First-principles data

* hexagonal Na₃Sr₃AsSb₂ (No. 189): r²SCAN+SOC computed lowest direct bandgap 1.486 eV
* TeO3 (Pnnm): optPBE-vdW (remark: without LO-TO splitting) highest optical phonon frequency at Γ 739 1/cm
* gahnite (ZnAl₂O₄), uniaxial [110] strain of -2.25%: DFT-LDA V/N 9.1 Å³/atom [measured: unstrained ZnAl2O4 (Fd-3m): volume = 9.44 Å³/atom (diffraction)]
* tetragonal LaFeGe (No. 109): HSE12s (remark: not the ground state) V/N 24.0 Å³/atom
* Na2SiSeO6 (R3), +0.75% biaxial strain in the (11-20) plane: r2SCAN meta-GGA frequency of the lowest Γ-point optical mode (negative values denote imaginary frequencies) 197.8 1/cm, one-third of the trace of the high-frequency dielectric tensor 3.049, mean long-wavelength refractive index 1.746
* ZrSnO4 (P212121): DD-RSH-CAM computed bandgap energy 5.35 eV
* MnTe (P63mc), on the lattice of CdTe: HSE06 hybrid DFT maximum local spin moment 4.758 μB [measured: unstrained MnTe (hexagonal NiAs type, P63/mmc): ordered moment = 4.8 μB (for Mn, neutron diffraction)]
* GaSc2AlN4 (Cm): rVV10 (remark: doubtful: it includes the strain energy of another functional's geometry) ΔEf -1.25 eV/atom